Calculated properties

| compound | symmetry | measured | method | volume [Å³/atom] |
|---|---|---|---|---|
| wolframite TaInO4 | - | volume = 11.98 Å³/atom (diffraction) | BLYP | 13 |
| Cr23C6 | Fm-3m | volume = 10.41 Å³/atom (diffraction) | PBE+D3 | 10 |
| CeCo3B2 | P6/mmm | volume = 11.23 Å³/atom (diffraction) | revTPSS | 11 |
| TiBr2 | P-3m1 | - | optB88-vdW | 25 |
| Pb2VO8Se2Cl | P21 | volume = 15.75 Å³/atom (293 K, diffraction) | PBE+U | 17 |
| MgCr2O4 | Fd-3m | volume = 10.33 Å³/atom (diffraction) | PBE+D3 | 10 |
| GaZr2 | I4/mcm | volume = 20.39 Å³/atom (diffraction) | optB86b-vdW | 20 |
| tetragonal zircon VBiO4 | I41/amd | volume = 14.63 Å³/atom (diffraction) | rev-vdW-DF2 | 14 |
| Ga2BaGe2O8 | P21/c | volume = 15.61 Å³/atom (diffraction) | r2SCAN+D4 | 16 |
| B2 ScRh | Pm-3m | volume = 16.45 Å³/atom (diffraction) | BEEF-vdW | 17 |
| In2Li2SiS6 | Cc | volume = 21.87 Å³/atom (296 K, diffraction) | vdW-DF2 | 24 |
| Bi4Pb7Se13 | C2/m | volume = 28.43 Å³/atom (100 K, diffraction) | DFT-PBEsol | 29 |
| L12 PtFe3 | Pm-3m | volume = 14.49 Å³/atom (diffraction) | PET-OMATPES (a learned potential that was trained on r2SCAN), at its own relaxed structure and not DFT's | 13 |
| Cu2Mg | Fd-3m | volume = 14.42 Å³/atom (diffraction) | DFT (r2SCAN) | 14 |
| Na2WO4 | Fd-3m | volume = 13.59 Å³/atom (298 K, diffraction) | r2SCANh | 13 |
| Cr5B3 | I4/mcm | volume = 9.18 Å³/atom (diffraction) | PBE0 | 9 |
| Ni3MgC | Pm-3m | - | DFT-PBEsol | 11 |
| W5B21 | P63/m | - | rev-vdW-DF2 | 9 |
| cubic BaTiO3 | Pm-3m | volume = 12.89 Å³/atom (diffraction) | r2SCAN+rVV10 | 13 |
| EuGa2Se4 | Fddd | volume = 26.18 Å³/atom (diffraction) | DFT (r2SCAN) | 27 |
| Al2BeO4 | Pnma | volume = 8.14 Å³/atom (diffraction) | DFT (r2SCAN) | 8 |
| jeppeite (K2Ti6O13) | C2/m | volume = 12.73 Å³/atom (diffraction) | r2SCAN+D3 | 13 |
| Rb4GeP4S12 | C2/c | volume = 27.35 Å³/atom (293 K, diffraction) | r2SCAN0 | 28 |
| Ho2Ba3P4S16 | Pbcn | volume = 24.58 Å³/atom (293 K, diffraction) | hybrid DFT (HSE06) | 25 |